Calculated properties

| Formula | Space group | System | Functional | Remark | Result | experiment |
|---|---|---|---|---|---|---|
| Ga2 N4 Si1 Sr1 | I-42m, No. 121 | - | DFT-LDA | doubtful: it includes the strain energy of another functional's geometry | formation energy from the elements -0.9 eV/atom | - |
| La2Ni | I4/mcm | - | DFT (PBEsol) | - | density of states N(E) averaged over approximately E_F ± 0.2 eV 1.116 states/eV per atom; direction-averaged ω_p 3.430 eV; Drude plasma frequency for light polarized in the basal plane 3.283 eV; unscreened plasma frequency along c 3.705 eV; orientation-averaged ρλ product 14.90 10⁻¹⁶ Ω m²; (ρλ)_ab 15.91 10⁻¹⁶ Ω m² | - |
| C1 Hf2 In1 Ti1 | P4/mmm, No. 123 | - | DFT-LDA | - | atomic volume 16 A^3/atom | - |
| Cu4 Te4 Ti1 | I-42m, No. 121 | uniaxial strain ε = +0.75% along [110] | r2SCAN meta-GGA | - | average transverse strain -0.189 % | - |
| SiSSe | Cmmm | - | r2SCAN+D3(BJ) | without LO-TO splitting | maximum zone-center phonon frequency (no LO-TO splitting) 600 cm-1 | - |
| S3 Sn1 Te1 Ti1 | P3m1, No. 156 | - | rVV10 | - | computed band gap E_g 0.0 eV | - |
| Ruddlesden-Popper Ba₂SnO₄ | - | biaxially strained by -1.6% in the (001) plane | HSE06 hybrid DFT | - | computed direct gap E_g,dir 4.841 eV | - |
| Fe1 Ir3 Rh1 | Cm, No. 8 | - | PET-OMat-S (machine-learned potential) | not the ground state | formation energy from the elements -0.1 eV/atom | - |
| CrWPt2 | C2/m | - | HISS | - | magnetic moment per atom 0.8 μB per atom | - |
| Cd1 Se2 Te2 Zn3 | Cm, No. 8 | biaxially strained by +1.2% in the (001) plane | Stillinger-Weber (force field) | - | lowest optical phonon frequency at Γ (imaginary shown as negative) 71.15 cm-1 | - |
| As2 P1 Rb1 Sr3 Zn1 | Pmm2, No. 25 | - | mBEEF | - | atomic volume 37 A^3/atom | - |
| chalcopyrite MgSiP₂ | I-42d, No. 122 | uniaxial strain ε = +1% along [110] | DD-r2SCANH | - | computed direct gap E_g,dir 2.179 eV | unstrained MgSiP2 (chalcopyrite, I-42d): band gap = 2.34 eV (UV-vis-NIR transmittance) |
| Cr1 Cu1 O2 | Cmcm, No. 63 | P = 3 GPa | TASK | - | magnetic moment per atom 0.0 μB per atom | - |
| CrTiCoSi | F-43m | - | SevenNet-0 (machine-learned potential) | - | VRH shear modulus G 44.09 GPa; Hill Young's modulus E_H 124.0 GPa; stiffness matrix element C11 271.1 GPa; stiffness matrix element C12 194.7 GPa; stiffness matrix element C44 48.50 GPa; Poisson's ratio ν_H in the Hill approximation 0.406 | - |
| Cu3 Li1 | Pmm2, No. 25 | - | AM05 | - | density of states N(E) averaged over approximately E_F ± 0.2 eV 0.329 states/eV per atom | - |
| Ta5Pd | Cmmm | - | DFT (PBEsol) | - | lowest optical phonon frequency at Γ (imaginary shown as negative) 92.91 cm-1 | - |
| Ca2 Sn1 Te3 | Immm, No. 71 | - | DFT-LDA | - | conduction-band effective mass 0.12 m_0 | - |
| Hf1 V1 W2 | F-43m, No. 216 | - | WC | - | density of states N(E) averaged over approximately E_F ± 0.2 eV 1.200 states/eV per atom; average v_F 4.849 10⁵ m/s | - |
| LaAlIn2O6 | R-3 | - | TM | - | formation energy from the elements -2.4 eV/atom | - |
| Al1 Ga3 N4 | I-42m, No. 121 | - | PBEsol+D3(BJ) | - | computed band gap E_g 2.3 eV | Al0.25Ga0.75N (alloy, amorphous): optical gap = 4.1 eV (film, from transmission cutoff near 300 nm, UV-visible transmission) |
| TiNiCuIn | F-43m | - | PET-OMat-S (machine-learned potential) | - | bulk modulus B_0 132 GPa | - |
| K2 Li1 Na1 O4 Zn2 | Cm, No. 8 | - | r2SCAN meta-GGA | - | atomic volume 14 A^3/atom | - |
| Ag1 In3 Sb2 Te2 | P-4m2, No. 115 | - | DFT (PBEsol) | without LO-TO splitting | maximum zone-center phonon frequency (no LO-TO splitting) 178 cm-1 | - |
| Cd2 Mg1 S3 | I-4m2, No. 119 | uniaxial strain ε = +1.5% along [001] | vdW-DF-C09 | - | computed band gap E_g 1.8 eV | - |
| O3 Pd1 Te1 | P2₁/m, No. 11 | biaxially strained by -0.5% in the (001) plane | evGW0@r2SCAN | - | computed direct gap E_g,dir 2.264 eV | - |
| Ag1 B1 Hg2 S4 | Pmn2₁, No. 31 | - | DFT-LDA | doubtful: it includes the strain energy of another functional's geometry | formation energy from the elements -0.3 eV/atom | - |
| Au1 Mg2 Sc1 | P4mm, No. 99 | - | PET-OMat-S (machine-learned potential) | - | atomic volume 21 A^3/atom | - |
| Si2 Sn3 | Imm2, No. 44 | uniaxial strain ε = -0.5% along [010] | DFT (PBEsol) | without LO-TO splitting | maximum zone-center phonon frequency (no LO-TO splitting) 376 cm-1 | - |
| Al2 Ca1 Mg1 Pt2 | P-3m1, No. 164 | - | mBEEF | - | formation energy from the elements -1.0 eV/atom | - |
| Au1 Pt2 Zn3 | P4/mmm, No. 123 | - | MS0 | - | atomic volume 14 A^3/atom | - |
| Au4 S4 Zr1 | I-42m, No. 121 | - | r2SCAN+SOC | doubtful: the gap is so narrow that the bands may be crossed or inverted | computed band gap E_g 0.1 eV | - |
| Cu3Ge | Pm-3m | - | PET-MAD-S 1.6 (machine-learned potential) | - | lowest optical phonon frequency at Γ (imaginary shown as negative) 138.3 cm-1 | - |